* Cd2SeTe [P4/nmm], (100) surface, 4.2 Å film: vdW-DF3-opt2 calculated minimum direct band gap 0.561 eV
* KPb<sub>2</sub>C<sub>2</sub>O<sub>6</sub>F [P6<sub>3</sub>/mmc], ultrathin sheet, 1-layer slab: HSE06+D3 calculated minimum direct band gap 4.596 eV, hole effective mass m<sub>h</sub>* harmonically averaged over directions 1.061 m₀; vs lab value: bulk KPb2C2O6F (P63/mmc): band gap = 3.9 eV (UV-vis absorption edge)
* NaAlH4 [I41/a]: evGW0@PBEsol calculated minimum direct band gap 7.313 eV
* Bi<sub>5</sub>SbS<sub>4</sub>Te<sub>5</sub> [Cm]: HISS+SOC calculated minimum direct band gap 0.453 eV
* In<sub>2</sub>S<sub>3</sub> (indium sulfide) [Pbam], ultrathin sheet, 2-layer: HISS calculated minimum direct band gap 2.888 eV, hole effective mass m<sub>h</sub>* harmonically averaged over directions 0.534 m₀; vs lab value: bulk In2S3 (β, I41/amd): smallest direct gap = 2.0 eV (300 K, optical)
* cobaltite (CoAsS), (010) surface plane, film thickness 16.5 Å: HSE06 calculated minimum direct band gap 1.169 eV
* Ag2InGaTe4 [I-42m], (100) surface, 12.5 Å film: PBEsol calculated minimum direct band gap 0.783 eV; vs lab value: AgGa0.5In0.5Te2 (alloy, I-42d): band gap = 1.12 eV (film, 295 K, optical absorption edge)
* Rb<sub>2</sub>SrSn<sub>2</sub>Se<sub>4</sub> (rubidium strontium tin selenide) [C2/m]: rMS-RPBEl calculated minimum direct band gap 0.950 eV
* Ba<sub>2</sub>Au<sub>2</sub>Sn intermetallic [Immm], (100) surface plane, film thickness 4.8 Å: HSEsol calculated minimum direct band gap 0.466 eV
* Hf<sub>3</sub>TiS<sub>3</sub>Se<sub>5</sub> [Pm]: HISS calculated minimum direct band gap 1.343 eV, hole effective mass m<sub>h</sub>* harmonically averaged over directions 0.581 m₀
* In<sub>2</sub>Ga<sub>2</sub>AlSb<sub>5</sub> (indium gallium aluminum antimonide) [I-4m2]: HSE12s calculated minimum direct band gap 0.799 eV, hole effective mass m<sub>h</sub>* harmonically averaged over directions 0.105 m₀
* BaSrSi (barium strontium silicide) [F-43m], (110) surface plane, film thickness 13.6 Å: HSE06 calculated minimum direct band gap 0.477 eV
* PtS<sub>2</sub> (platinum sulfide) [Pbca], ultrathin sheet, 4-layer: HSE06 calculated minimum direct band gap 2.552 eV
* Cs<sub>2</sub>PbCl<sub>2</sub>At<sub>2</sub> [I4/mmm], (100) surface plane, film thickness 14.1 Å: HSEsol calculated minimum direct band gap 2.984 eV
* perovskite SrHfS3 [Pnma], (100) surface, 7.0 Å film: HSE06 calculated minimum direct band gap 2.999 eV
* YbAuSb (ytterbium gold antimonide), (10-10)-oriented slab, thickness ≈ 8 Å: r²SCAN (remark: doubtful: the gap is so narrow that the bands may be crossed or inverted; 4f levels left out) calculated minimum direct band gap 0.198 eV
* CdZn<sub>4</sub>O<sub>5</sub> (cadmium zinc oxide) [I-4]: r²SCAN calculated minimum direct band gap 0.777 eV
* BiAlO3 [Pcca], (001) surface, 14.7 Å film: WC calculated minimum direct band gap 2.083 eV
* ZnTeMoO<sub>6</sub> [P2<sub>1</sub>2<sub>1</sub>2], ultrathin sheet, 1-layer slab: HSE06+D3 calculated minimum direct band gap 4.536 eV
* BeZnS<sub>2</sub> (beryllium zinc sulfide) [Pmn2<sub>1</sub>]: WC calculated minimum direct band gap 2.720 eV
* Cs<sub>3</sub>K<sub>2</sub>AuAs<sub>2</sub> (cesium potassium gold arsenide), (11-20)-oriented slab, ≈9-Å-thick layer with the outermost Au substituted by In, indices in the ordered crystal's lattice basis: HISS+SOC (remark: doubtful: the gap is so narrow that the bands may be crossed or inverted) calculated minimum direct band gap 0.108 eV
* CuCd<sub>2</sub>InS<sub>4</sub> (copper cadmium indium sulfide) [I-42m], (100) surface plane, film thickness 14.1 Å: HSE06 calculated minimum direct band gap 1.865 eV
* HgZnS<sub>2</sub> (mercury zinc sulfide) [Pmn2<sub>1</sub>], (100) surface plane, film thickness 9.8 Å: HSE06 calculated minimum direct band gap 2.206 eV
* SrCl<sub>4</sub> (strontium chloride) [P-1], (100) surface plane, film thickness 20.3 Å: TASK calculated minimum direct band gap 3.050 eV
* anatase TiO<sub>2</sub>, (110) surface plane, film thickness 4.0 Å: PBEsol calculated minimum direct band gap 1.885 eV; vs lab value: bulk TiO2 (anatase, I41/amd): smallest direct gap = 3.5 eV
* Ga<sub>6</sub>PAs<sub>5</sub> [C2], (100) surface plane, film thickness 6.0 Å: HSE12 calculated minimum direct band gap 1.141 eV
* marrite (AgPbAsS<sub>3</sub>): vdW-DF-C09 calculated minimum direct band gap 1.235 eV
* K<sub>2</sub>CdGeO<sub>4</sub> [I-4], (100) surface plane, film thickness 5.9 Å: HISS calculated minimum direct band gap 4.302 eV
* Sn<sub>2</sub>Se<sub>3</sub> (tin selenide) [Pnma], (010) surface plane, film thickness 6.0 Å: HSE03 (remark: doubtful: the cells may differ in a second way, such as a distortion that only some of them made, so their differences needn't come from the stated change) calculated minimum direct band gap 1.891 eV
* BaH<sub>2</sub>TeO<sub>2</sub>F<sub>4</sub> [Pmn2<sub>1</sub>], (100) surface plane, film thickness 12.3 Å: r²SCAN calculated minimum direct band gap 5.411 eV; vs lab value: bulk BaH2TeO2F4 (Pmn21): optical gap = 5.9 eV
* Mg<sub>2</sub>CdHgSe<sub>4</sub> (magnesium cadmium mercury selenide) [Cm], (010) surface plane, film thickness 6.4 Å: HSE06 calculated minimum direct band gap 2.643 eV
* BaMgS<sub>2</sub> (barium magnesium sulfide), (001)-oriented slab, ca. 9 Å thick, in the ordered crystal's own setting: WC calculated minimum direct band gap 2.099 eV